Experimentally, LuI3 (BiI3 type, R-3) has a density of 5.6 g/cm³ (single crystal). Calculations on LuI3 [P63/mmc] with r2SCAN+rVV10 yield a density of 4.92 g/cc, an energy relative to the most stable decomposition products of 135 meV per atom and an atomisation energy per atom of 3.64 eV/atom.
Calculations on La3NdHf4O14 [R-3m] with DFT (r2SCAN) yield a mean atomic volume of 14 Å3/atom.
Calculations on the (201) surface of Y2Be2SiO7 [P-421m] with DFT (LDA) yield an E_surf of 1.6 J/m².
With DFT (r2SCAN), we obtain for the (111) surface of Lu2CdS4 [Fd-3m] an E_surf of 0.8 J/m².
Calculations on the Te2O3F2(001) surface [P-1] with r2SCAN+rVV10 yield an E_surf of 0.3 J/m².
Calculations on La2In [P-6m2] with DFT (r2SCAN) yield a magnetic moment per atom of 0.0 Bohr magnetons per atom.
With hybrid DFT (HSE06), we obtain for HgP [R-3m] a calculated minimum direct energy gap of 0.96 eV and a calculated band gap in the presence of spin-orbit coupling of 0.22 eV.
Experiment gives AgAuTe4 (P2/c) a band gap of 0 eV (metallic, no gap). Calculations on AgAuTe4 [P2/c] with HSE06 with spin-orbit coupling yield a calculated VBM–CBM gap of 0.0 eV.